DFT results

[LDA+U] yttrium copper fluoride YCuF6 in R-3, rhombohedral, Ag on the Cu site, 1 of 4 replaced: calculated largest spacing between adjacent energy levels near the Fermi level = 5.066 eV, calculated energy gap between occupied and unoccupied states = 0.000 eV
[DFT-HSE06] lutetium copper lead selenide LuCuPbSe3 in Cmcm, orthorhombic: calculated largest spacing between adjacent energy levels near the Fermi level = 1.874 eV, calculated energy gap between occupied and unoccupied states = 1.874 eV
[r2SCAN+D3(BJ)] scandium indium sulfide ScInS2 in P63/mmc, hexagonal, Sb on the S site, 1 of 16 replaced (remark: doubtful: the cells may differ in a second way, such as a distortion that only some of them made, so their differences needn't come from the stated change): calculated largest spacing between adjacent energy levels near the Fermi level = 0.578 eV, calculated energy gap between occupied and unoccupied states = 0.000 eV
[BEEF-vdW] sodium lanthanum tungsten oxide Na5LaW4O16 in I41/a, tetragonal: calculated largest spacing between adjacent energy levels near the Fermi level = 4.826 eV, calculated energy gap between occupied and unoccupied states = 4.826 eV
[N12] M'-TaYO4 in P2/c, monoclinic, Ca on the Y site, 1 of 4 replaced: calculated largest spacing between adjacent energy levels near the Fermi level = 4.052 eV, calculated energy gap between occupied and unoccupied states = 0.000 eV [experiment: TaYO4 (P2/c): optical gap 5.1 eV (at an unstated temperature, from absorption and luminescence, on a powder)]
[mBJ] cadmium hafnium tin oxide Cd4HfSnO8 in P2/m, monoclinic, neutral Cd vacancy (site 2 of 2), 28-atom host supercell: calculated largest spacing between adjacent energy levels near the Fermi level = 2.994 eV, calculated energy gap between occupied and unoccupied states = 0.150 eV
[DFT-HSE06] CrZnPO5 in P-1, triclinic, neutral Li at an interstitial site, 32-atom host supercell: calculated largest spacing between adjacent energy levels near the Fermi level = 1.510 eV, calculated energy gap between occupied and unoccupied states = 0.565 eV, total magnetic moment per cell = 1 Bohr magnetons, maximum local spin moment = 3.207 Bohr magnetons
[DFT-HSE06] ordered In0.2Ga0.4Al0.4P in I-4m2, tetragonal, Se on the P site (next to 2 Ga and 2 In), 10% Se substitution: calculated largest spacing between adjacent energy levels near the Fermi level = 1.889 eV, calculated energy gap between occupied and unoccupied states = 0.000 eV
[TASK] magnesium zinc tungsten oxide MgZn2WO6 in R3, rhombohedral: calculated largest spacing between adjacent energy levels near the Fermi level = 3.490 eV, calculated energy gap between occupied and unoccupied states = 3.490 eV
[HISS+SOC] SC16 GaAs in Pa-3, cubic, P on the Ga site, 1 of 16 replaced: calculated largest spacing between adjacent energy levels near the Fermi level = 0.578 eV, calculated energy gap between occupied and unoccupied states = 0.578 eV [experiment: undoped GaAs (phase not stated): band gap 1.43 eV (near room temperature)]
[DFT-HSE06] Zn5Hg2Se2Te5 in P1, triclinic, Ga on the Hg site (next to 4 Te), 1 of 4 replaced: calculated largest spacing between adjacent energy levels near the Fermi level = 1.010 eV, calculated energy gap between occupied and unoccupied states = 0.000 eV
[mBJ] Ba2Se3S in P1, N substituting for S, 25% N: calculated largest spacing between adjacent energy levels near the Fermi level = 1.126 eV, calculated energy gap between occupied and unoccupied states = 1.126 eV
[revPBE0] hexagonal perovskite Ta4Ba5O15, P on the O site (site 1 of 3), 1 of 15 replaced (remark: doubtful): calculated largest spacing between adjacent energy levels near the Fermi level = 1.160 eV, total magnetic moment per cell = 0.500 Bohr magnetons, maximum local spin moment = 0.274 Bohr magnetons [experiment: undoped Ta4Ba5O15 (P-3m1): band gap 3.98 eV (powder, UV-vis diffuse reflectance)]
[DFT-HSE06] Ga6InP3As4 in Cm, monoclinic, Sn on the Ga site (site 1 of 6), 1 of 18 replaced (remark: doubtful: the k-mesh, or the interpolation on it, may be too coarse): calculated largest spacing between adjacent energy levels near the Fermi level = 0.714 eV
[DD-r2SCANH] magnesium yttrium bismuth oxide Mg2YBiO6 in R3, rhombohedral, neutral O vacancy (site 2 of 2), 40-atom host supercell (remark: doubtful): calculated largest spacing between adjacent energy levels near the Fermi level = 2.358 eV
[mBEEF] BiSAt in P21/m, monoclinic, Te on the At site, 1 of 8 replaced: calculated largest spacing between adjacent energy levels near the Fermi level = 1.330 eV, calculated energy gap between occupied and unoccupied states = 0.000 eV
[DFT-HSE06] yttrium indium oxide YInO3 in P63cm, hexagonal, Nb on the In site, 1 of 6 replaced: calculated largest spacing between adjacent energy levels near the Fermi level = 2.207 eV, calculated energy gap between occupied and unoccupied states = 1.293 eV [experiment: undoped YInO3 (P63cm): band gap 3.8 eV (powder, diffuse reflectance edge)]
[DFT-HSE06] YAgSnTe3 in P21/m, neutral Te vacancy (next to 2 Sn and 3 Y), 24-atom cell: calculated largest spacing between adjacent energy levels near the Fermi level = 0.878 eV, calculated energy gap between occupied and unoccupied states = 0.878 eV
[WC] Mg2Ba2Sb2O in P63/mmc, hexagonal, neutral Mg vacancy, 42-atom host supercell (remark: doubtful: the moment doesn't fit the electron count, so bands are partly filled on this k-mesh): calculated largest spacing between adjacent energy levels near the Fermi level = 0.774 eV, calculated energy gap between occupied and unoccupied states = 0.000 eV
[DFT-HSE06] magnesium cadmium zinc selenide Mg3Cd2ZnSe6 in P3m1, trigonal, As on the Se site (next to 1 Mg and 3 Zn), 1 of 24 replaced: calculated largest spacing between adjacent energy levels near the Fermi level = 1.134 eV, calculated energy gap between occupied and unoccupied states = 0.771 eV, total magnetic moment per cell = 1 Bohr magnetons, maximum local spin moment = 0.322 Bohr magnetons
[DFT-HSE06] CaCl2-type PtO2, Ge on the Pt site, 1 of 8 replaced: calculated largest spacing between adjacent energy levels near the Fermi level = 1.889 eV, calculated energy gap between occupied and unoccupied states = 1.889 eV [experiment: PtO2 (P-3m1): band gap 1.3 eV (film, optical)]
[DFT-r2SCAN] Ag2BaGeSe4 in I222, orthorhombic, Bi on the Se site, 1 of 16 replaced: calculated largest spacing between adjacent energy levels near the Fermi level = 0.362 eV, calculated energy gap between occupied and unoccupied states = 0.000 eV [experiment: undoped Ag2BaGeSe4 (I222): band gap 1.57 eV (298 K, diffuse reflectance)]
[M06-SX] lead titanium oxide Pb2Ti3O8 in P-1, triclinic, Sb on the Pb site, 1 of 4 replaced (remark: doubtful): calculated largest spacing between adjacent energy levels near the Fermi level = 1.936 eV
[DFT-HSE06] copper zinc fluoride CuZnF5 in C2/c, monoclinic, neutral F vacancy (site 1 of 3), 28-atom host supercell (remark: not the ground state): calculated largest spacing between adjacent energy levels near the Fermi level = 2.171 eV, calculated energy gap between occupied and unoccupied states = 0.000 eV, total magnetic moment per cell = 5 Bohr magnetons, maximum local spin moment = 1.310 Bohr magnetons